Calculated properties

compound & symmetry & case & measured & theory & remark & result \\
\hline
1T-TiS2 & P-3m1 & +1% uniaxial strain along [0001] & - & sX-LDA & - & theoretical minimum direct band gap 1.087 eV \\
C56H62Ge2 & P-1, No. 2 & - & - & HSE06+D3(BJ) & - & theoretical minimum direct band gap 1.895 eV \\
yttrium orthoniobate & P-4m2, No. 115 & - & YNbO4 (C2/c): optical gap = 4.3 eV (luminescence excitation spectrum) & GW (G0W0 from HSE06) & - & theoretical minimum direct band gap 3.638 eV \\
tricalcium divanadate & C2/m, No. 12 & -0.75% uniaxial strain along [010] & unstrained Ca3V2O8 (R3c): optical gap = 3.5 eV (fundamental absorption boundary, optical absorption) & HLE16 & - & theoretical minimum direct band gap 3.388 eV \\
RbSc2TlSe4 & P-6m2, No. 187 & on the lattice of RbY2TlSe4 & - & WC & - & theoretical minimum direct band gap 1.596 eV \\
CdHfN2 & P3m1, No. 156 & on the lattice of ZnHfN2 & - & B3PW91 & - & theoretical minimum direct band gap 3.428 eV \\
MgCd5Se6 & C222, No. 21 & - & - & RS-DDH & - & theoretical minimum direct band gap 1.774 eV \\
Ca2Al2Te5 & P-3m1, No. 164 & -1.6% biaxial strain in the (0001) plane & - & r²SCAN+D4 & - & theoretical minimum direct band gap 0.936 eV \\
MgZnSSe & Pm, No. 6 & +1.6% biaxial strain in the (001) plane & - & DD-r²SCANH & - & theoretical minimum direct band gap 3.728 eV \\
ullmannite-type IrBiSe & - & -1.6% uniaxial strain along [111] & - & MS1 & - & theoretical minimum direct band gap 1.121 eV \\
boron nitride & Fmm2, No. 42 & +1.5% shear strain between [100] and [010] & BN (hexagonal (layered), P63/mmc): smallest direct gap = 6.42 eV (film, 300 K, photocurrent excitation spectroscopy) & DFT (r2SCAN) & doubtful: the k-points may have missed a band edge, or a crossing of bands & theoretical minimum direct band gap 5.229 eV \\
B4P3As & I-42m, No. 121 & - & - & DD-RSH-CAM & - & theoretical minimum direct band gap 2.023 eV \\
Cu4Zn2SnGeSe8 & C2, No. 5 & at 1.5 GPa & - & TPSSh & - & theoretical minimum direct band gap 0.780 eV \\
C4H12I4N2 & P-1, No. 2 & - & - & GW (G0W0 from r²SCAN) & - & theoretical minimum direct band gap 3.945 eV \\
krypton & P63/mmc, No. 194 & - & Kr (solid, Fm-3m): band gap = 11.61 eV & DFT (LDA) & - & theoretical minimum direct band gap 6.845 eV \\
CdTiO3 & Pnma & - & band gap = 2.8 eV (powder, diffuse reflectance), shear modulus = 98 GPa (perovskite, isotropic aggregate), longitudinal speed of sound = 7.36 km/s (perovskite structure, polycrystal, bulk density 6.11 g/cm3), transverse speed of sound = 3.99 km/s (perovskite, isotropic aggregate value) & hybrid DFT (HSE06) & - & theoretical minimum direct band gap 3.751 eV; G_VRH 101.1 GPa; Young's modulus E in the Hill approximation 262.1 GPa; Poisson's ratio νH in the Hill approximation 0.296; polycrystalline P-wave velocity 7.420 km s⁻¹; polycrystalline transverse sound velocity 3.991 km s⁻¹ \\